Computed values

ordered Hf₀.₂₅Zr₀.₂₅Ti₀.₅IrSi in Pm by DFT-PBE -> V/N 15 Å3/atom
AgSrN in P4₂/mmc by TPSS (remark: doubtful: it includes the strain energy of another functional's geometry) -> enthalpy of formation -0.2 eV atom⁻¹
NaHTa₂O₆ in R3 by PBE0@PBE -> calculated smallest direct gap 6.233 eV
ZnSiO3 in R32 by DFT-r2SCAN (remark: doubtful: it includes the strain energy of another functional's geometry) -> enthalpy of formation -2.3 eV atom⁻¹ [observed: ZnSiO3 (phase not stated): formation enthalpy -294.6 kcal/mol, or -2.555 eV/atom (298 K)]
GeSc₂Se₂Te₂ in R3̄m, P = 4 GPa by PBE+D3(BJ) -> V/N 24 Å3/atom
TaNbW2Se8 in Pmm2, -1.2% biaxial strain in the (010) plane by PBE+D3(BJ) -> density of states within about 0.4 eV of the Fermi energy 0.386 states/eV per atom, strain energy 4.369 meV atom⁻¹, mean in-plane stress (negative in compression) -2.694 GPa
AlInO₃ in R3c, P = 10 GPa by DFT-PBE -> change in cell volume -5.408 %
ZnSiN2 in R3m, at 6 GPa by PBE+D3(BJ) (remark: without LO-TO splitting) -> ω_max(Γ) 1034 1/cm
In₂Sb₂AlP₅ in Cm by DFT-PBE (remark: doubtful: it includes the strain energy of another functional's geometry) -> enthalpy of formation 0.0 eV atom⁻¹
SnSi2 in P3m1 by DFT-HSE06 -> calculated smallest direct gap 0.552 eV
TaZr2N3 in I4/mmm by r²SCAN+rVV10 -> density of states within about 0.2 eV of the Fermi energy 0.350 states/eV per atom
defect chalcopyrite zinc selenogallate, -1% equibiaxial strain in (001) by DFT-PBEsol (remark: without LO-TO splitting) -> ω_max(Γ) 258 1/cm [observed: unstrained ZnGa2Se4 (I-4): highest zone-centre phonon 259 cm⁻¹ (room-temperature Raman)]
Ge2CO2 in I-4m2, +1% biaxial strain in the (001) plane, other dimensions held by PBE+D3 -> strain energy 2.368 meV atom⁻¹, mean in-plane stress (negative in compression) 3.015 GPa
CdSiP2 in I-42d, on the lattice of CdSiAs2 by DFT-r2SCAN (remark: without LO-TO splitting) -> ω_max(Γ) 404 1/cm
TiRuV₄W₂O₂₀ in Pm, uniaxial strain ε = +2.4% along [001] by PET-OMAD-S (machine-learned potential) -> strain energy 2.688 meV atom⁻¹, stress along the uniaxial loading direction (positive for tension) 2.426 GPa
FeCoMn2 in F-43m by PET-OMat-S (machine-learned potential) -> G_Hill 61.05 GPa, aggregate Young's modulus Y (VRH) 163.8 GPa, second-order elastic constant C11 199.3 GPa, second-order elastic constant C12 159.5 GPa, second-order elastic constant C44 123.5 GPa, ν (Hill average) 0.342